Simulation summary

orthorhombic Ni5Si(131) surface (space group Cmmm, No. 65)
functional: r²SCAN
specific surface energy: 2.05 J m⁻²

orthorhombic Hf23N12Pt (space group Pmm2, No. 25), spin-paired calculation
functional: r²SCAN
atomic volume: 15.3 Å³ per atom

corundum-type Mg4O9Ta2
functional: G0W0 with the Bethe-Salpeter equation (from r2SCAN)
computed G0W0+BSE optical gap: 5.83 eV
lowest direct exciton energy (G0W0+BSE): 5.83 eV
computed exciton binding energy E_b accounted for in the optical band gap: 1.11 eV

monoclinic Ge2NiO6Zn (space group C2/c, No. 15), start: r²SCAN
functional: DFT (r2SCAN)
energy gap E_g of the r²SCAN calculation used as input to G₀W₀: 2.17 eV

trigonal K2O8RbTbV2(0001) surface (space group P-3m1, No. 164)
functional: r²SCAN
remark: may be polar
specific surface energy: 0.78 J m⁻²

orthorhombic NPtTi2 (space group Cmcm, No. 63)
functional: r2SCAN, Reuss's bound at 300 K
Reuss bulk modulus K_R at 300 K (r2SCAN): 219.2 GPa

orthorhombic Bi2La5Sn2 (space group Cmce, No. 64)
functional: r²SCAN
mean energy for a set of vacant lattice sites: 1.49 eV

triclinic N2OTi2 (space group P1, No. 1)
functional: HSE06
computed lowest direct bandgap: 2.14 eV
ρ_calc: 4.48 g/cc
energy relative to competing phases: 69 meV/atom

Hf5Sn2 (space group Cmcm)
functional: r²SCAN
magnetic moment: 0.00 μB per atom

NH4Be2(BO3)F2 (space group R3)
functional: G0W0 from r2SCAN
computed G₀W₀ gap: 10.04 eV
expt.: NH4Be2(BO3)F2 (R32): optical gap = 8.12 eV (UV absorption edge)

CsAsTeO6 (space group P312)
functional: HSE06
formation energy: -1.29 eV/atom

orthorhombic In2La3(011) surface (space group Immm, No. 71)
functional: r²SCAN
specific surface energy: 0.81 J m⁻²

ZnHfN2 (space group Pna21), (120) surface
functional: r2SCAN+rVV10
specific surface energy: 2.04 J m⁻²

Hf2TaMn3 (space group P63/mmc), (21-30) surface
functional: r2SCAN+rVV10
specific surface energy: 2.62 J m⁻²

rhombohedral AlBiO3
functional: derived from a search for surface states (r2SCAN)
remark: a learned potential puts a cut that couldn't be used 0.26 J/m² lower
bulk bandgap retention at the surface with a semilocal functional: 90 %

monoclinic FO4Sb3 (space group P2/c, No. 13)
functional: HSE06
computed lowest direct bandgap: 3.75 eV

cubic F6MgSn (space group Fm-3m, No. 225)
functional: r²SCAN
shear modulus: 41 GPa
Young's modulus E: 105 GPa

kotulskite (PdTe) (space group P6_3/mmc, No. 194)
functional: r2SCAN+rVV10
formation energy: -0.35 eV/atom
expt.: formation enthalpy = -9 kcal/mol (298 K)

monoclinic Bi2Ge2O7 (space group C2/m, No. 12)
functional: an optimally tuned hybrid (PBE-based, with a spin-orbit correction)
computed lowest direct band gap minus fundamental band gap from the optimally tuned hybrid: 0.00 eV

orthorhombic Ag2GeS2Te (space group Imm2, No. 44)
functional: HSE06
computed band gap: 0.98 eV

AgTa2Te4 (space group C2/m)
functional: r2SCAN+rVV10
formation energy: -0.32 eV/atom

rhombohedral N3Ti4 (space group R-3m, No. 166)
functional: r²SCAN
remark: the magnetic order is undecided
magnetic moment: 0.11 μB per atom

orthorhombic AgLi18O36Ta17 (space group Amm2, No. 38)
functional: r²SCAN
bulk modulus B_0: 165 GPa

triclinic Ca20Ge9O44Si3 (space group P1, No. 1)
functional: HSE06
formation energy: -2.71 eV/atom